First-principles data

When LiOH·H2O [C2/m] is calculated with HSE, the calculated band gap is 6.7 eV.
We ran GGA-PBE on Cs3InBr6 [P2_1/c] and found that its calculated band gap is 2.7 eV.
We ran GGA-PBE on CuFeS2 [I-42d] and found that its calculated band gap is 0.0 eV. In the lab, it shows a band gap of 0.53 eV (chalcopyrite, 298 K).
We ran r²SCAN on MgVO3 [Pnma] and found that its calculated band gap is 1.2 eV.
We ran r2SCAN+rVV10 on ordered W0.5Mo0.5Te2 [P-6m2] and found that its calculated band gap is 0.9 eV.
When KLuO2 [R-3m] is calculated with HSE, the calculated band gap is 5.4 eV.
We ran HSE on W2TeSeS2 [Pmn2_1] and found that its calculated band gap is 1.2 eV.
We ran r²SCAN on RbMnCrS2 [I-4m2] and found that its calculated band gap is 0.7 eV.
We ran GGA-PBE on MnPd3Ge [P4/nmm] and found that its calculated band gap is 0.0 eV.
We ran HSE on Ba5PHF8 [P4mm] and found that its calculated band gap is 2.8 eV.
We ran r2SCAN+rVV10 on Th3ON2Te3 [P-4m2] and found that its calculated band gap is 0.0 eV.
When LiYTe2 [I4_1/amd] is calculated with r2SCAN+rVV10, the calculated band gap is 1.2 eV.
When LaMnCoSi2 [I-4m2] is calculated with r²SCAN, the calculated band gap is 0.0 eV.
We ran HSE on LiSrLaF6 [P3] and found that its calculated band gap is 9.8 eV.
We ran r²SCAN on Ta3Ni4Ru2Ga3 [I4/mmm] and found that its calculated band gap is 0.0 eV.
We ran r²SCAN on TaO2I [Cmcm] and found that its calculated band gap is 0.9 eV.
When β-lead(IV) oxide [P4_2/mnm] is calculated with HSE, the calculated band gap is 0.0 eV. As measured, it has an optical gap of 1.7 eV (β).
We ran r2SCAN+rVV10 on rock-salt vanadium monocarbide [Fm-3m] and found that its calculated band gap is 0.0 eV. As measured, it has a band gap of 0 eV (NaCl type, a metal, no gap).
We ran an optimally tuned hybrid with spin-orbit coupling on Tl2HfF6 [C2/c] and found that its calculated band gap is 6.0 eV.
When K3NaFeCl6 [C2/m] is calculated with r2SCAN+U+rVV10, the calculated band gap is 3.4 eV.
When BaSbAs [Cmcm] is calculated with r2SCAN+rVV10, the calculated band gap is 0.0 eV.
When thallium(I) selenite [Cm] is calculated with HSE, the calculated band gap is 3.8 eV.
When SnBrCl [Amm2] is calculated with HSE, the calculated band gap is 3.3 eV.
We ran HSE on NaAu2P3 [C2/c] and found that its calculated band gap is 1.0 eV.
When Cd(NH3)I2 [R3m] is calculated with HSE, the calculated band gap is 3.2 eV.
When TlC4Br [Immm] is calculated with HSE, the calculated band gap is 0.0 eV.
When AgCo2SeCl3 [P222_1] is calculated with r²SCAN, the calculated band gap is 0.9 eV.
When NaMnMoN3 [Cc] is calculated with r²SCAN, the calculated band gap is 1.0 eV.
When IrGa3 [Pnma] is calculated with r²SCAN, the calculated band gap is 0.0 eV.
We ran r²SCAN on tellurium dioxide [P2_1/c] and found that its calculated band gap is 3.0 eV. In the lab, TeO2 (P41212) shows a band gap of 3.58 eV (powder, 295 K, diffuse reflectance).
We ran r2SCAN+rVV10 on MnFeGaSe4 [I-4] and found that its calculated band gap is 0.7 eV.
We ran r2SCAN+rVV10 on TaVBr6 [P-31m] and found that its calculated band gap is 0.3 eV.